potassium metavanadate [#57] | r²SCAN+rVV10 | V/N: 15.2 Å³/atom; vs measured: volume = 15.87 Å³/atom (diffraction)
Co2GaB [#15] | r²SCAN | V/N: 9.9 Å³/atom
CuInXeBr4 [R3c] | r²SCAN+rVV10 | V/N: 34.9 Å³/atom
ScSn3Bi5 [#129] | r²SCAN+rVV10 | V/N: 29.6 Å³/atom
Cs2Ba3Bi4 [#62] | r²SCAN+rVV10 | V/N: 45.0 Å³/atom
LuYRh8B8 [#115] | r²SCAN | V/N: 11.5 Å³/atom
Mn2BO4 [Pnma] | r²SCAN+U | V/N: 9.9 Å³/atom
TaFeSi [#62] | r²SCAN | V/N: 13.6 Å³/atom
W2O5I2 [#12] | r²SCANh | V/N: 20.3 Å³/atom
KCN [P63mc] | r²SCAN | V/N: 30.9 Å³/atom
TaAu2 [#139] | r²SCAN | V/N: 17.6 Å³/atom
Mn2TiGa [Fm-3m] | r²SCAN | V/N: 14.2 Å³/atom
In2Ta2O5 [#12] | r²SCAN | V/N: 19.9 Å³/atom
Y3O4 [#227] | r²SCAN | V/N: 15.6 Å³/atom
MnBe3 [#25] | r²SCAN | V/N: 9.0 Å³/atom
AgCuPdO2 [#12] | r²SCAN | V/N: 12.9 Å³/atom